DFT results

Mg4Cu3AgSb4 (I-4c2); HSE06; calculated minimum direct band gap 0.94 eV
HfSn6S8 (Fm-3m); r²SCAN; modulus of elasticity in shear 33 GPa; Young's modulus E 82 GPa
pre-perovskite PbTiO3 (I4/m); r2SCANh; V/N 14.6 A^3/atom [experiment: volume = 14.65 Å³/atom (293 K, diffraction)]
demicheleite-(I) (BiSI); r²SCAN; net magnetic moment μ 0.00 μB/atom